formula, symmetry, case, method, remark, result, experiment
amorphous-phase InGaZnO4, -, "O atom (neighbours Ga at 1.96 Å (which has 5 O), Zn at 1.96 Å (4 O), Ga at 2.02 Å (5 O), Zn at 2.09 Å (5 O)), defect-free, quenched sample 6, 1 eV broadening, energy scale calibrated to ZnO's measured peak", r2SCAN with half a core hole, not checked against measurements; a learned potential made the glass, "peak absorption cross section at the oxygen K edge (1st peak out of 3) 1.23 Mb; O K-edge XANES peak height (absolute cross section, 2nd of 3 peaks) 1.02 Mb; σ_peak (O K-edge XAS, peak 3 of 3) 0.44 Mb", -
C2H5* + O* → C2H4* + OH* on Rh(111), -, -, RPBE//rev-vdW-DF2, not checked against measurements, ΔE_r (each adsorbed species calculated separately) 0.09 eV, -
Al(CH2CHCH2)(C2H5)(ads) → Al(C2H5)(ads) + CH2CHCH2(ads) on mixed-terminated (Al/Ni) NiAl(110), -, -, harmonic transition-state theory on optB88-vdW//rev-vdW-DF2, the same calculation in rev-vdW-DF2 missed its lab check on barriers; no saddle was found on the path, "200 °C forward rate constant, log10(k/s⁻¹) 8.6; 300 °C forward rate constant, log10(k/s⁻¹) 9.4; 400 °C forward rate constant, log10(k/s⁻¹) 9.9; log10(k_rev/s⁻¹) at 300 °C, per site at unit coverages 10.7", -
"cyclo[C(CHC)CHCHCHCH](ads) on RuAl(100), Al-terminated", -, -, rev-vdW-DF2, -, Bader charge on the adsorbate (net) -2.19 e; adsorption-induced work function change at a coverage of one adsorbate per 1.07 nm² 0.23 eV; highest harmonic wavenumber of the adsorbate 3116 1/cm, -
5-layer stack of WSe2 in AbA CaC AbA BaB AbA stacking, -, "sites lettered from the bottom, anions in capitals", HSE06 on r2SCAN+rVV10 geometries, not checked against measurements, energy of the conduction band bottom at 0.53 of the Γ-to-K line with the top-side vacuum level set to zero -3.627 eV; projected weight of the lowest-energy conduction band state on layer 1 from the bottom 7 %; projected weight of the lowest-energy conduction band state on layer 2 from the bottom 24 %; projected weight of the lowest-energy conduction band state on layer 3 from the bottom 31 %; projected weight of the lowest-energy conduction band state on layer 4 from the bottom 27 %; projected weight of the lowest-energy conduction band state on layer 5 from the bottom 10 %, -
amorphous Si3N4 with 4.3×10¹⁴ cm⁻² NH2 and 4.3×10¹⁴ cm⁻² NH, -, "Mo(CO)6 adsorbed on a full inhibitor layer of CF3COOH (bound by CF3COOH + NH2* → C2O2F3* + NH3; 3.4 per nm²), less one molecule per cell,, 1.16 nm² cell", ωB97M-V//r2SCAN+rVV10, not checked against measurements; one patch of a glass that a learned potential made; the slab has a lower form, E_ads of the molecule (negative = bound) -0.72 eV, -
"SiMe2(NMe2)2 adsorbed on hydroxylated monoclinic HfO2(-111), with 2.3 terminal OH and 2.3 bridging OH per nm²", -, "coverage 0.76 per nm², intact", r2SCAN+rVV10, not checked against measurements, adsorption energy E_ads (negative = exothermic) -1.40 eV, -
amorphous SiCN:H dielectric whose H atomic fraction is 21% (represented by Si46N32C26H28), -, "reaction Si-N + H2O → Si-OH + H-N of one molecule with one Si-N bond, at one 1.84 Å bond picked for a low transition state, with the attacked Si bonded to 1 N and 3 C, and the leaving N to 3 Si at angles of 84° and 132° to the bond", PBE0-D3(BJ) on r2SCAN+rVV10 geometries, "barely checked against measurements; the glass is a bond-switching model; this glass's gap and easiest reactions may be those of defects; probably about 0.2 eV too low, to judge by coupled cluster on molecules", reaction barrier measured from the free molecule and the empty glass 0.00 eV; E_act with respect to the molecule's most favorable state next to the bond 0.44 eV, -
bare (110) face of tungsten, -, "reaction ethanedithiol → C2H5S2* + H* (ethanedithiol = 1,2-ethanedithiol), 1.13 nm² cell", optB88-vdW//r2SCAN+rVV10, not checked against measurements, "reaction energy to the adsorbed products, relative to the separated reactants -4.13 eV", -
surface reaction PH2_ads → PH_ads + H_ads on single-crystal Mo(110), -, -, harmonic transition-state theory on r2SCAN+rVV10//rev-vdW-DF2, the same calculation in rev-vdW-DF2 missed its lab check on barriers, "200 °C forward rate constant, log10(k/s⁻¹) 13.0; 300 °C forward rate constant, log10(k/s⁻¹) 13.1; 400 °C forward rate constant, log10(k/s⁻¹) 13.1; log10(k_rev/s⁻¹) at 300 °C, per site at unit coverages 2.9", -
an intermediate of the gas-phase ligand exchange HfCl4 + Al(C2H5)3 → Hf(C2H5)Cl3 + Al(C2H5)2Cl, -, "singlet, with both the old and the new bonds", PBE0-D3(BJ)//ωB97X-D3(BJ), not checked against measurements, enthalpy change from the free reactants at 298 K -89.9 kJ mol⁻¹, -
perovskite neodymium scandate, -, -, DD-PBE0 on r2SCAN+rVV10 geometries, 4f levels left out, theoretical bandgap 6.43 eV, "NdScO3 (Pnma): band gap 5.52 eV (film, ellipsometry)"
lone W adatom on stepped Pt(111) at the B step (triangular microfacet), -, -, transition-state theory on PBEsol, "the same calculation in r2SCAN+rVV10 missed its lab check on barriers; the adatom is metastable, as it's lower once it enters or rearranges the surface", single-path rate of adatom descent at the step via the hopping mechanism at 25 °C 6.3e-11 s⁻¹; single-path rate of adatom descent at the step via the hopping mechanism at 100 °C 2.5e-06 s⁻¹; single-path rate of adatom descent at the step via the hopping mechanism at 250 °C 0.42 s⁻¹; single-path rate of adatom descent at the step via the hopping mechanism at 400 °C 330 s⁻¹, -
bare Si(100) in the p(2×2) buckled-dimer reconstruction, -, "Hf atom (bonded to 4 Cl, and to 2 Si of the surface) of intact adsorbed HfCl4, coverage 0.85 per nm²", PBEsol ΔSCF on r2SCAN+rVV10 geometries, "not checked against measurements; at best metastable, as a reacted form is lower; less sure, as electrons probably drifted into a level that the hole pulls down; less sure for a transition metal in a compound", hafnium 4f7/2 core-electron binding energy shift (ΔCEBE) from Hf bonded to 4 Cl in gaseous HfCl4 -2.10 eV, -
amorphous oxide with a metal composition of In:Ga:Zn = 3:1:1, -, "Ga atom (neighbours O at 1.86, 1.93, 1.96 and 2.04 Å; nearest metal Zn at 2.90 Å; 1.7 Å from the defect) at an O vacancy (charge +1; the missing O was bonded to 3 In and 1 Ga; nearest metals Ga at 1.7 Å, In at 2.2 Å, In at 2.5 Å, In at 2.9 Å and In at 3.4 Å)", LAK on r2SCAN geometries, not checked against measurements; a learned potential made the glass; the isotropic part lacks core polarization; this form is never the stable one in HSE06, isotropic average Tr(A)/3 of the ⁶⁹Ga hyperfine tensor 774 MHz; ⁶⁹Ga hyperfine tensor principal component with the smallest absolute value 730 MHz; ⁶⁹Ga hyperfine principal value (intermediate in magnitude) 733 MHz; principal value of A(⁶⁹Ga) with the largest magnitude 859 MHz, -
"the aqueous conversion of [Bi(C2H3O2)(H2O)6]²⁺ (dodecahedral, singlet, ligand bound by 2 carboxyl O) to [Bi(C2H3O2)(H2O)7]²⁺ (square antiprismatic, singlet, ligand bound by 1 carboxyl O)", -, "balanced by liquid water; ligand, in any protonation state: acetate", ωB97M-V/SMD//B3LYP-D4 with no outer waters, not checked against measurements, ΔG° at 25 °C 17.0 kJ mol⁻¹, -
"Zn–Cs pair (neutral atoms, isolated)", -, "lowest electronic state found, relative to the separate atoms", scalar-relativistic CCSD(T), not checked against measurements, interatomic potential at 2.8 Å 0.928 eV; interatomic potential at 3 Å 0.540 eV; interatomic potential at 3.25 Å 0.251 eV; interatomic potential at 3.5 Å 0.097 eV; interatomic potential at 3.75 Å 0.020 eV, -
SiHOC(CH3)(CHC(CH3)(O))* → acac* + SiH* on Ru(10-15), -, acac: acetylacetonate, harmonic transition-state theory on r2SCAN+rVV10//rev-vdW-DF2, "the same calculation in rev-vdW-DF2 missed its lab check on barriers; the saddle has no imaginary mode on a rigid slab; a lower path, on which other bonds change too, may exist; the barrier may be far too high, as the path may not begin at the reactant's lowest pose; the saddle is mainly another motion than the bond's breaking", "log10(k_rev/s⁻¹) at 300 °C, per site at unit coverages -4.4", -
Si–O bond cleavage in SiH3–OSiH3 (hydrogen silsesquioxane cluster model) by F⁻ in aqueous solution, -, "3 further explicit waters, etchant at 1 mol/L, associative path", LC-ωPBE-D3(BJ)/SMD//B3LYP-D4, "this method missed its lab check; no saddle was found, so a constrained structure stands in for it", "ΔG‡(TS1) vs. separated reactants (Si–F formation, 25 °C) 56.1 kJ mol⁻¹; Gibbs energy of the Si–O cleavage transition state (TS2) at 25 °C measured from the reactants at infinite separation 75.0 kJ mol⁻¹", -
the aqueous half-reaction [Ru(OH)4(H2O)2] + e⁻ ⇌ [Ru(OH)4(H2O)2]⁻, -, -, PBE0-D3(BJ)/SMD//B3LYP-D4 with 12 explicit outer waters, the method's mean absolute error on like measurements is 0.19 V, E⁰ vs. standard hydrogen electrode 0.12 V, -
"SiCl4 adsorption complex on OH-covered amorphous SiO2, with 4.1 OH groups/nm²", -, "coverage 0.69 per nm², intact", r2SCAN+rVV10, "one small patch, and a learned potential made the glass; the surface is metastable, as it has a lower form", "E_def,surf 0.01 eV; E_def(adsorbate) 0.01 eV; interaction energy of the deformed adsorbate and surface -0.62 eV; E_c^nl contribution to E_ads -0.39 eV; ΔE_ZPE on adsorption 0.01 eV; highest harmonic vibrational frequency of the adsorbate 627 1/cm", -
La-substituted polar orthorhombic HfO2 with La on 12.5% of cation sites and 3.12% of the O sites vacant to compensate it, -, "(001) film at 0% biaxial strain, one quasi-random Hf28La4O62 cell", LDA, not checked against measurements, "direction-averaged clamped-strain static permittivity 24.6; film k value (static, out-of-plane, fixed strain) 27.4; average ion-clamped dielectric constant ε_∞ 5.09; long-axis (a) static dielectric constant, strain-clamped 21.8; clamped static relative permittivity along b 24.6; ε_33^S (static, polar axis c) 27.4", -
the reaction Si2H6* → SiH3SiH2* + H* on Co/Si-terminated CoSi(100), -, -, harmonic transition-state theory on optB88-vdW//rev-vdW-DF2, "the same calculation in rev-vdW-DF2 missed its lab check on barriers; the barrier may be too low, as DFT didn't follow the whole path; it probably has a faster way to split", "200 °C forward rate constant, log10(k/s⁻¹) 11.0; 300 °C forward rate constant, log10(k/s⁻¹) 11.3; 400 °C forward rate constant, log10(k/s⁻¹) 11.6; log10(k_rev/s⁻¹) at 300 °C, per site at unit coverages 8.4; reactive sticking coefficient at 300 °C (log10) 0.0", -
ZrAs2 (zirconium diarsenide), Pnma, "r2SCAN structure, axes b < a < c", PBEsol, -, "ρ₀λ product along a (constant mean free path approximation) 48.6 ×10⁻¹⁶ Ω m²; (ρ₀λ)_b, constant mean free path 74.9 ×10⁻¹⁶ Ω m²; ρ₀λ product along c (constant mean free path approximation) 155 ×10⁻¹⁶ Ω m²; ρ_0λ from the directionally averaged conductivity in the constant-mean-free-path approximation 74.3 ×10⁻¹⁶ Ω m²", -
TaSi2(10-12) slab with one Sn atom substituted at the Ta site 0.8 Å below its Si-terminated surface, -, Sn relaxes off the site, RPBE on rescaled rev-vdW-DF2 geometries, the same calculation in rev-vdW-DF2 missed its lab check on pure metals, "substitution energy E_sub (Sn from solid α-Sn, Ta to solid Ta) 1.64 eV", -
AgAuCd2, Fm-3m, r2SCAN structure, PBEsol + Boltzmann transport with a constant relaxation time, the same calculation in r2SCAN missed its lab check on Hall coefficients for a constant mean free path; the lattice has imaginary phonons at 295 K in one or more functionals, ordinary Hall coefficient for ω_cτ ≪ 1 at 295 K (R_H < 0 for electrons) 0.317 ×10⁻¹⁰ m³/C, -
gaseous AuMe3(PMe3)⁺, -, "doublet, cation of: trimethyl(trimethylphosphine)gold", ωB97X-D3(BJ), -, ZPE correction 6.107 eV, -
cubic gallium(III) phosphide, -, "In atom occupying a Ga lattice site, neutral, 1e20 defects/cm³", r2SCAN + T-matrix and Boltzmann transport, this method missed its lab check, lattice contribution to thermal conductivity at 300 K including boundary scattering with L_b = 20 nm 6.75 W/(m K); lattice contribution to thermal conductivity at 300 K including boundary scattering with L_b = 100 nm 15.1 W/(m K); lattice contribution to thermal conductivity at 300 K including boundary scattering with L_b = 1000 nm 30.2 W/(m K), -
"SiH3SiH2SiH2 on the Si-precovered (16.9 atoms nm⁻²), Si-terminated tetragonal MoSi2(112) surface", -, 1.24 nm² cell, RPBE//rev-vdW-DF2, the same calculation in rev-vdW-DF2 missed its lab check on clean surfaces; the surface itself rearranges; the layer rearranges into a lower form than its reference; the layer has a lower arrangement that the search missed, "formation energy ΔE_f with respect to gaseous SiH4 and H2 -0.05 eV; E_ads − E_ads(clean surface), positive if weaker 0.14 eV", -
gaseous TaCl3, -, 10 Pa in 100 Pa of N2, unimolecular rate theory on ωB97M(2)//PBE0-D3(BJ), "the same calculation in ωB97M-V missed its lab check on main-group rates; the fastest channel needs a change of spin, so may be far slower; a ground state's spin is unsure", common logarithm of the upper bound to the total one-step unimolecular thermal decomposition rate in s⁻¹ at 100 °C -49.7; common logarithm of the upper bound to the total one-step unimolecular thermal decomposition rate in s⁻¹ at 200 °C -36.4; common logarithm of the upper bound to the total one-step unimolecular thermal decomposition rate in s⁻¹ at 300 °C -27.9; common logarithm of the upper bound to the total one-step unimolecular thermal decomposition rate in s⁻¹ at 400 °C -21.9, -
gaseous MoO2Cl(OtBu), -, name: (tert-butoxo)chlorodioxomolybdenum, ωB97M-V//ωB97X-D3(BJ), -, cation energy change on optimisation from the neutral molecule's geometry -0.84 eV; energy of the relaxed anion relative to the anion at the neutral geometry -0.92 eV, -
dipolar dissociation (DD) of an isolated CF3CH2OH molecule by electron impact to give OH⁻ and isomerized CF3CH2⁺, -, "parent molecule: 2,2,2-trifluoroethanol", ωB97M-V//ωB97X-D3(BJ), not checked against measurements, reaction threshold energy from thermochemistry at 0 K 11.19 eV, -